Simulation summary

With r²SCAN+rVV10, we obtain for TaAl₂NaN₄ (space group P-3m1, no. 164) a volume of 11.3 Å³ per atom.
With DFT (r2SCAN), we obtain for Co2TaGe (space group I4/mmm) a volume of 12.9 Å³ per atom.
Calculations on Mn₃O₈Te₂ (space group C2/m, no. 12) with r²SCAN+U+rVV10 yield a volume of 13.7 Å³ per atom.
With DFT (r2SCAN), we obtain for NiSr₂O₃ (space group P4₂/mmc, no. 131) a volume of 14.2 Å³ per atom.
Calculations on LiMo3Re3Te8 (space group R3) with r²SCAN+rVV10 yield a volume of 24.2 Å³ per atom.
Calculations on ThCuCsSe₃ (space group Cmcm, no. 63) with DFT (r2SCAN) yield a volume of 31.1 Å³ per atom.
With DFT (r2SCAN), we obtain for BaO (space group P6₃/mmc, no. 194) a volume of 24.9 Å³ per atom.
Calculations on MnBiSbS₄ (space group P2₁, no. 4) with r²SCAN+rVV10 yield a volume of 23.5 Å³ per atom.
Calculations on AlLaSrGeO₆ (space group P4₂/mmc, no. 131) with DFT (r2SCAN) yield a volume of 11.0 Å³ per atom.
Calculations on SnNiLi (space group P-62m, no. 189) with DFT (r2SCAN) yield a volume of 15.6 Å³ per atom.
With DFT (r2SCAN), we obtain for MoTi₇Lu₁₅LiO₄₀ (space group P1, no. 1) a volume of 13.9 Å³ per atom.
With r²SCAN+rVV10, we obtain for Sn₈In₃Ir₉K₃ (space group R-3m, no. 166) a volume of 23.7 Å³ per atom.
With r²SCANh, we obtain for Li₅GeS₂ (space group P-3m1, no. 164) a volume of 15.9 Å³ per atom.
Experimentally, CO2 (Pa-3) has a volume of 14.82 Å³/atom (150 K, diffraction). Calculations on CO₂ (space group Pa-3, no. 205) with r²SCAN+rVV10 yield a volume of 13.4 Å³ per atom.
With DFT (r2SCAN), we obtain for Ga₃Pt₂Ge (space group Pn-3m, no. 224) a volume of 17.6 Å³ per atom.
Calculations on PtGe₂₃N₃₂ (space group R-3m, no. 166) with r²SCANh yield a volume of 9.9 Å³ per atom.
Calculations on As₁₇H₉S₁₉ (space group P1, no. 1) with r²SCAN+rVV10 yield a volume of 22.5 Å³ per atom.
With DFT (r2SCAN), we obtain for Nb₂TaN₃ (space group R32, no. 155) a volume of 10.8 Å³ per atom.
Calculations on MgCdSi2P4 (space group I-4) with r²SCANh yield a volume of 20.9 Å³ per atom.
When V4O9 (Pnma) is measured, the volume is 11.76 Å³/atom (diffraction). Calculations on V₄O₉ (space group C2/m, no. 12) with r²SCAN+D4 yield a volume of 11.9 Å³ per atom.
In experiments on MgAl2O4 (Fd-3m), the volume is 9.42 Å³/atom (diffraction). Calculations on MgAl2O4 (space group Pnma) with DFT (r2SCAN) yield a volume of 9.8 Å³ per atom.
With DFT (r2SCAN), we obtain for Nb₆Zr₆AlN₁₅ (space group C2/m, no. 12) a volume of 11.7 Å³ per atom.
Experiment gives Ta3LaO9 (Pnma) a volume of 12.11 Å³/atom (diffraction). With DFT (r2SCAN), we obtain for Ta₃LaO₉ (space group Pmma, no. 51) a volume of 14.0 Å³ per atom.
Calculations on Sn₁₆Pd₈H (space group Immm, no. 71) with DFT (r2SCAN) yield a volume of 22.0 Å³ per atom.
Calculations on Ta₃Cu₂HS₆ (space group P6₃/mcm, no. 193) with r²SCAN+rVV10 yield a volume of 15.3 Å³ per atom.
With r²SCAN+rVV10, we obtain for TaCsTe₃ (space group P6₃/mmc, no. 194) a volume of 35.6 Å³ per atom.
Calculations on Re2BC (space group P-6m2) with DFT (r2SCAN) yield a volume of 10.2 Å³ per atom.
Calculations on SnS2 (space group R-3m) with r²SCAN+rVV10 yield a volume of 23.3 Å³ per atom.
Calculations on Ir₃RhP₂ (space group I4₁md, no. 109) with DFT (r2SCAN) yield a volume of 14.2 Å³ per atom.
With r²SCAN+rVV10, we obtain for GaSi2O4(AsO4) (space group P32) a volume of 12.8 Å³ per atom.
In experiments on HfBaSi3O9 (P-6c2), the volume is 14.20 Å³/atom (diffraction). Calculations on HfBaSi₃O₉ (space group P6₃, no. 173) with DFT (r2SCAN) yield a volume of 15.0 Å³ per atom.
With DFT (r2SCAN), we obtain for HfThO₄ (space group I4₁/a, no. 88) a volume of 13.4 Å³ per atom.